Within hybrid DFT (HSE06), AgAl3Bi2Se2 (P-4m2) (under 2 GPa) is found to have a computed Eg of 0.5 eV.
Within DFT (r2SCAN), Ga6InN7 (R3m) is found to have a direction-averaged hole mass mh (harmonic mean) of 0.584 m₀.
Within hybrid DFT (HSE06), FeIn3 (P42/mnm) (constrained to the RuIn3 lattice) is found to have a mean density of states in a window of roughly ±0.4 eV centred on EF of 0.319 states/eV per atom, a spin polarization near EF of 8.16 % and a largest single-site spin moment (m_max) of 2.942 μ_B.
Ag4Mg2Sr (I4/mmm) (uniaxial strain ε = +2% along [110]) was studied in DFT (r2SCAN), where its cell volume per atom equals 21 Å³ per atom.
Sr5Bi2OTe (P4/mmm) was studied in DFT-PBEsol, where its cell volume per atom equals 32 Å³ per atom.
Within PET-OMat-S (machine-learned potential), Co4Mn3 (I4mm) is found to have a cell volume per atom of 11 Å³ per atom.
MgZn2SSe2 (P3m1) was studied in hybrid DFT (HSE06), where its computed lowest direct band-gap energy E_dir equals 1.504 eV.
Within vdW-DF2, O2W (Fm-3m) is found to have a bulk modulus K of 260 GPa.
Within DFT (r2SCAN), MgPb3Se2Te2 (Cmm2) is found to have a cell volume per atom of 32 Å³ per atom.
Within vdW-DF-C09, Pt5PdS12 (C2/m) (+1.6% uniaxial strain along [100]) is found to have a computed Eg of 0.5 eV.
Within rev-vdW-DF2, HfO6S2 (P-3m1) (remark: doubtful: two programs disagree under rev-vdW-DF2) is found to have a cell volume per atom of 15 Å³ per atom.
Au5Sc3 (P4/mmm) was studied in DFT (r2SCAN), where its crystal density equals 12.46 g/cm^3, its ⟨dNN⟩ equals 2.872 Å, its length of lattice vector a equals 3.525 Å, its unit-cell edge length c equals 12.01 Å and its average distance from the Sc site to its first coordination shell equals 3.060 Å.
C16H22Br6F2N2Pb (P-1) was studied in r2SCAN+D3(BJ), where its computed Eg equals 1.3 eV.
FePtRhV (Pmmm) (under 6 GPa) was studied in DFT-PBEsol (remark: doubtful), where its mean density of states in a window of roughly ±0.2 eV centred on EF equals 0.613 states/eV per atom, its mean magnitude of the group velocity on the Fermi surface equals 3.423 10⁵ m/s, its spin polarization near EF equals -41.82 %, its largest single-site spin moment (m_max) equals 2.360 μ_B, its E_MCA (positive: easy axis, negative: easy plane) equals -0.618 meV atom⁻¹ and its magnetocrystalline anisotropy energy per unit volume (positive values favor an easy axis) equals -7.720 MJ/m³.
Within DFT-PBEsol, In4Ni (Im-3m) is found to have a bulk modulus K of 69 GPa.
Pb2SeTe (Pmn21) (constrained to the Sn2SeTe lattice) was studied in r2SCAN+rVV10, where its computed Eg equals 0.2 eV. Experiment gives unstrained PbSe0.5Te0.5 (alloy, Fm-3m) a band gap of 0.3 eV (300 K, optical gap).